Computed values

## Na2RuPdAs2 (space group P4/nmm)
r2SCAN meta-GGA results
volume: 19.6 Å³ per atom

## monoclinic Ag2SeI6 (space group C2/m, #12)
r2SCAN+rVV10 results
remark: without LO-TO splitting
highest phonon wavenumber at q = 0 (without LO–TO splitting): 172 1/cm

## hexagonal Sc2CSb (space group P63/mmc, #194)
r2SCAN meta-GGA results
net magnetization: 0.00 Bohr magnetons per atom

## rhombohedral PbZnF6 (space group R-3, #148)
r2SCAN, with polar phonons by Feynman's polaron results
phonon-renormalised electron mass (Fröhlich polaron): 1.463 m₀

## rhombohedral CuScTe2 (space group R3m, #160)
HSE06 hybrid DFT results
theoretical energy gap: 0.75 eV

## hexagonal Nb3SbS6 (space group P-62m, #189)
r2SCAN meta-GGA results
ρ: 4.80 g/cm³
formation energy with respect to competing phases: 103 meV atom⁻¹
E_coh per atom: 4.97 eV per atom
N(E_F): 0.15 per eV per atom

## hexagonal Mn(OH)Br (space group P63mc, #186)
r2SCAN+rVV10 results
net magnetization: 0.00 Bohr magnetons per atom

## orthorhombic InHSe2 (space group Cmc21, #36)
derived from G0W0 from r2SCAN (with r2SCAN's spin-orbit coupling added) results
theoretical absolute deviation of the G0W0 bandgap with spin-orbit coupling from 1.7 eV: 0.54 eV

## tetragonal TaVOs (space group I4mm, #107)
r2SCAN meta-GGA results
ρ: 15.58 g/cm³
E_coh per atom: 7.27 eV per atom
N(E_F): 0.62 per eV per atom

## trigonal InGaTeO6 (space group P312, #149)
r2SCAN meta-GGA results
net magnetization: 0.00 Bohr magnetons per atom

## Na2LiVS4 (space group I-42m)
r2SCAN meta-GGA results
static ε_r: 13.0

## hexagonal RhPb (space group P63/mmc, #194)
r2SCAN meta-GGA results
formation energy from the elements: -0.14 eV per atom
experiment: RhPb (P6/mmm): formation enthalpy -33 kJ/mol (high-temperature direct synthesis calorimetry)